Computed values

Bi2ClLaO4 (P4/mmm, tetragonal) by DFT-HSE06 -> calculated least direct gap 2.76 eV, calculated band gap with spin-orbit coupling 2.01 eV, calculated least direct gap with spin-orbit coupling 2.59 eV; vs measured: Bi2ClLaO4 (P21/c): band gap = 2.79 eV (powder, optical absorption edge)
Br3ClH2U2 (P3m1, trigonal) by r2SCAN+rVV10 -> field gradient Vzz (Cl) -0.29 ×10²¹ V/m², field gradient's asymmetry (Cl) 0.66, quadrupole coupling size (Cl) 0.563 MHz, highest NQR line (Cl) 0.301 MHz
Ru(CO)6(BF4)2 (I4/m) by r2SCAN+rVV10 shifted to the HSE06 gap -> onset of direct absorption at 1 per μm 7.17 eV, calculated onset above band gap 0.00 eV, onset of direct absorption at 10 per μm 7.20 eV, direct absorption at 589 nm 0.00 per μm, efficiency of an ideal solar cell 0.5 μm thick by direct absorption 0.0 %
BaGeIn2Pt (I4mm, tetragonal) by DFT-r2SCAN -> bulk modulus 66 GPa
AuPt6Zn (P4/mmm, tetragonal) by DFT-r2SCAN -> absorption of a small sphere in water (400 to 700 nm) 15 μm²/μm³, absorption of a small sphere in water (700 to 1350 nm) 2.8 μm²/μm³
V3Ru5 (Pbam) by DFT-r2SCAN -> formation energy -0.29 eV per atom
Sc3Co2Si4 (C2/m) by DFT-r2SCAN -> nearest neighbours (Co–Si) 2.22 Å, nearest neighbours (Sc–Co) 2.70 Å, nearest neighbours (Sc–Si) 2.74 Å
As2O8Rb2Th (P21/c, monoclinic) by DFT-r2SCAN -> electron density of states mass 0.54 m_e, effective density of conduction states at 300 K 1e+19 per cm³, distance to the next conduction band 0.59 eV, hole mass 23 m_e, hole density of states mass 18 m_e, effective density of valence states at 300 K 1.9e+21 per cm³